Calculated properties

diuranium trinitride (U₂N₃) (P3̄m1, No. 164); PBEsol; lattice constant a: 3.659 Å; lattice constant c: 5.668 Å; density: 13.09 g/cm³; mean distance to the nearest neighbour: 2.275 Å; vs expt.: a = 3.7, c = 5.8 Å (hexagonal), density = 12.46 g/cm³ (β, La2O3 type, X-ray density)
Mn₂VS₄ (C2/m, No. 12); PBEsol; lattice constant a: 11.98 Å; lattice constant b: 3.209 Å; lattice constant c: 5.846 Å; density: 4.812 g/cm³; mean distance to the nearest neighbour: 2.291 Å; β of the conventional cell: 117.4 °
Ta3Ru (P4/mmm), -0.75% biaxial strain in the (001) plane; r2SCAN; lattice constant a: 3.180 Å; lattice constant c: 6.618 Å; density: 15.98 g/cm³; mean distance to the nearest neighbour: 2.776 Å; shortest distance from Ta to its first shell of neighbours: 2.761 Å; longest distance from Ta to its first shell of neighbours: 3.415 Å
V₂CrRh₅ (Amm2, No. 38), ordered Amm2 structure with 100% unlike-atom pairs; r2SCAN (remark: not the ground state); lattice constant a: 4.296 Å; lattice constant b: 5.418 Å; lattice constant c: 9.238 Å; density: 10.32 g/cm³; mean distance to the nearest neighbour: 2.625 Å
C10H8FNO2S (P-1); HSE06+D3; lattice constant a: 7.230 Å; lattice constant b: 8.435 Å; lattice constant c: 8.571 Å; density: 1.566 g/cm³; mean distance to the nearest neighbour: 1.173 Å
K₂ZrTaO₆ (Fm3̄m, No. 225); r2SCAN; lattice constant a: 8.174 Å; density: 5.429 g/cm³; mean distance to the nearest neighbour: 2.179 Å
BaCaBiBr (R3̄m, No. 166); r2SCAN; lattice constant a: 5.305 Å; lattice constant c: 39.24 Å; density: 4.858 g/cm³; mean distance to the nearest neighbour: 3.240 Å; shortest distance from Bi to its first shell of neighbours: 3.205 Å; longest distance from Bi to its first shell of neighbours: 3.734 Å
pyrite-type palladium diselenide, external pressure of 4 GPa; r2SCAN; lattice constant a: 6.156 Å; density: 7.527 g/cm³; mean distance to the nearest neighbour: 2.450 Å; shortest distance from Se to its first shell of neighbours: 2.385 Å; longest distance from Se to its first shell of neighbours: 2.580 Å; change in volume: -3.854 %; vs expt.: PdSe2 (distorted pyrite-type orthorhombic, Pbca) at ambient pressure: density = 6.77 g/cm³
Hf5Te4 (I4/m), +0.5% biaxial strain in the (001) plane; r2SCAN; lattice constant a: 10.76 Å; lattice constant c: 3.764 Å; density: 10.70 g/cm³; mean distance to the nearest neighbour: 2.924 Å; shortest distance from Te to its first shell of neighbours: 2.902 Å; longest distance from Te to its first shell of neighbours: 3.100 Å
Hf3PtS4Te4 (P2/m), +2% biaxial strain in the (100) plane; r2SCAN+D3(BJ); lattice constant a: 6.557 Å; lattice constant b: 3.822 Å; lattice constant c: 13.02 Å; density: 6.973 g/cm³; mean distance to the nearest neighbour: 2.632 Å; shortest distance from Te to its first shell of neighbours: 2.857 Å
C₄H₁₂I₄N₂ (P1̄, No. 2); r2SCAN; lattice constant a: 6.545 Å; lattice constant b: 7.545 Å; lattice constant c: 8.280 Å; density: 2.970 g/cm³; mean distance to the nearest neighbour: 1.368 Å; shortest distance from H to its first shell of neighbours: 1.032 Å; vs expt.: a = 6.515, b = 7.495, c = 8.13 Å (single crystal, 295 K, single-crystal X-ray diffraction, on the paper's own axes)
silicon(IV) oxide (SiO₂) (P6₃22, No. 182), -2.4% [112̄0] uniaxial strain; HSE06 (remark: doubtful: the cells may differ in a second way, such as a distortion that only some of them made, so their differences needn't come from the stated change); lattice constant a: 5.081 Å; lattice constant c: 8.472 Å; mean transverse strain: -0.216 %; vs expt.: unstrained SiO2 (β-tridymite (intermediate), P6322): a = 5.01 Å
RhPt2Cu4Ni (I4/mmm); r2SCAN; lattice constant a: 5.314 Å; lattice constant c: 7.212 Å; density: 13.14 g/cm³; mean distance to the nearest neighbour: 2.604 Å; shortest distance from Cu to its first shell of neighbours: 2.604 Å; longest distance from Cu to its first shell of neighbours: 2.657 Å
NaLiGeTeO₆ (R3, No. 146), biaxially strained by -2% in the (0001) plane; HSE06; lattice constant a: 4.957 Å; lattice constant c: 16.15 Å; density: 4.728 g/cm³; mean distance to the nearest neighbour: 1.919 Å; shortest distance from Li to its first shell of neighbours: 1.908 Å; longest distance from Li to its first shell of neighbours: 1.908 Å
Ca₅Au₄In (P4/mmm, No. 123); r2SCAN; lattice constant a: 3.613 Å; lattice constant c: 18.81 Å; density: 7.459 g/cm³; mean distance to the nearest neighbour: 3.143 Å
Cs₂AgAuCl₆ (I4/mmm, No. 139), +1.6% [001] uniaxial strain; PBEsol; lattice constant a: 7.182 Å; lattice constant c: 11.16 Å; density: 4.519 g/cm³; mean distance to the nearest neighbour: 2.598 Å; shortest distance from Cl to its first shell of neighbours: 2.329 Å; longest distance from Cl to its first shell of neighbours: 2.370 Å; vs expt.: unstrained Cs2AgAuCl6 (K7_6, I4/mmm): a = 7.39, c = 11.03 Å
rock-salt GaTe (Fm-3m); r2SCAN; lattice constant a: 5.860 Å; density: 6.512 g/cm³; mean distance to the nearest neighbour: 2.930 Å; shortest distance from Te to its first shell of neighbours: 2.930 Å; longest distance from Te to its first shell of neighbours: 2.930 Å; vs expt.: GaTe (monoclinic, C2/m): density = 5.44 g/cm³
C₁₀H₁₆N₄O₄ (P2₁/c, No. 14), external pressure of 2 GPa; r2SCAN+D3(BJ); lattice constant a: 4.794 Å; lattice constant b: 22.13 Å; lattice constant c: 6.883 Å; density: 1.496 g/cm³; mean distance to the nearest neighbour: 1.114 Å; shortest distance from N to its first shell of neighbours: 1.030 Å
manganese aluminum (MnAl) (P4/mmm, No. 123), -1.5% [110] uniaxial strain; PBEsol; lattice constant a: 2.714 Å; lattice constant c: 3.451 Å; density: 5.352 g/cm³; mean distance to the nearest neighbour: 2.569 Å; shortest distance from Mn to its first shell of neighbours: 2.569 Å; longest distance from Mn to its first shell of neighbours: 2.714 Å; vs expt.: unstrained MnAl (τ (L1_0), P4/mmm): density = 5.2 g/cm³; unstrained MnAl (τ, tetragonally distorted CsCl type, P4/mmm): a = 2.77, c = 3.54 Å
W₂S₂SeTe (P3m1, No. 156), biaxially strained by -2% in the (0001) plane; r2SCAN+D3(BJ); lattice constant a: 3.220 Å; lattice constant c: 13.06 Å; density: 9.040 g/cm³; mean distance to the nearest neighbour: 2.473 Å; shortest distance from Te to its first shell of neighbours: 2.698 Å; longest distance from Te to its first shell of neighbours: 2.698 Å
scheelite-type barium tungsten oxide (I4₁/a, No. 88), -1.2% [001] uniaxial strain; HSE06; lattice constant a: 5.679 Å; lattice constant c: 12.56 Å; density: 6.315 g/cm³; mean distance to the nearest neighbour: 1.942 Å; shortest distance from O to its first shell of neighbours: 1.783 Å; longest distance from O to its first shell of neighbours: 1.783 Å; vs expt.: unstrained BaWO4 (scheelite, I41/a): a = 5.612, c = 12.706 Å; unstrained BaWO4 (tetragonal, I41/a): density = 6.35 g/cm³
Co₃Zn₂Sn (P3̄m1, No. 164); PBE; lattice constant a: 4.182 Å; lattice constant c: 10.29 Å
TiTaCo₂Al₄ (Pmm2, No. 25), biaxially strained by +0.75% in the (010) plane; r2SCAN; lattice constant a: 2.909 Å; lattice constant b: 4.296 Å; lattice constant c: 9.035 Å; density: 6.686 g/cm³; mean distance to the nearest neighbour: 2.512 Å; shortest distance from Al to its first shell of neighbours: 2.427 Å
NbMoS4 (R3m), at 4.5 GPa; r2SCAN+D3(BJ); lattice constant a: 3.213 Å; lattice constant c: 34.45 Å; density: 5.127 g/cm³; mean distance to the nearest neighbour: 2.417 Å; shortest distance from S to its first shell of neighbours: 2.399 Å; longest distance from S to its first shell of neighbours: 2.438 Å
Li₂AgTaSeS₃ (Cm, No. 8), ordered Cm structure with 100% unlike-atom pairs; PBEsol; lattice constant a: 8.525 Å; lattice constant b: 8.758 Å; lattice constant c: 5.856 Å; density: 3.631 g/cm³; mean distance to the nearest neighbour: 2.377 Å
ScTiTaO₆ (P3̄1c, No. 163); r2SCAN; lattice constant a: 5.112 Å; lattice constant c: 9.104 Å; density: 5.959 g/cm³; mean distance to the nearest neighbour: 1.988 Å
MoAu5 (P2/m); PBEsol; lattice constant a: 4.269 Å; lattice constant b: 4.038 Å; lattice constant c: 6.244 Å; density: 17.73 g/cm³; mean distance to the nearest neighbour: 2.788 Å; β of the conventional cell: 109.9 °
CoPt₂Cu₂ (P3̄m1, No. 164), +1.2% [0001] uniaxial strain; PBEsol; lattice constant a: 2.657 Å; lattice constant c: 10.65 Å; density: 14.70 g/cm³; mean distance to the nearest neighbour: 2.578 Å; shortest distance from Pt to its first shell of neighbours: 2.618 Å; longest distance from Pt to its first shell of neighbours: 2.684 Å
Mn₂CoS₂O₄ (Cm, No. 8); r2SCAN+rVV10; lattice constant a: 15.36 Å; lattice constant b: 2.887 Å; lattice constant c: 5.246 Å; density: 4.240 g/cm³; mean distance to the nearest neighbour: 1.974 Å; β of the conventional cell: 90.87 °
ruthenium triiodide (RuI₃) (P6₃/mcm, No. 193); r2SCAN+D3(BJ); lattice constant a: 6.993 Å; lattice constant c: 6.156 Å; density: 6.137 g/cm³; mean distance to the nearest neighbour: 2.686 Å; shortest distance from Ru to its first shell of neighbours: 2.686 Å; longest distance from Ru to its first shell of neighbours: 2.686 Å; vs expt.: a = 6.982, c = 6.231 Å (powder), density = 6 g/cm³ (hexagonal, 298 K)
BaBiSbB2O7 (R3); HSE06; lattice constant a: 5.109 Å; lattice constant c: 22.58 Å; density: 5.873 g/cm³; mean distance to the nearest neighbour: 1.668 Å
TaNb2Ni2Al7 (Cm), at 8 GPa; r2SCAN; lattice constant a: 13.32 Å; lattice constant b: 5.313 Å; lattice constant c: 4.844 Å; density: 6.533 g/cm³; mean distance to the nearest neighbour: 2.612 Å; shortest distance from Ta to its first shell of neighbours: 2.661 Å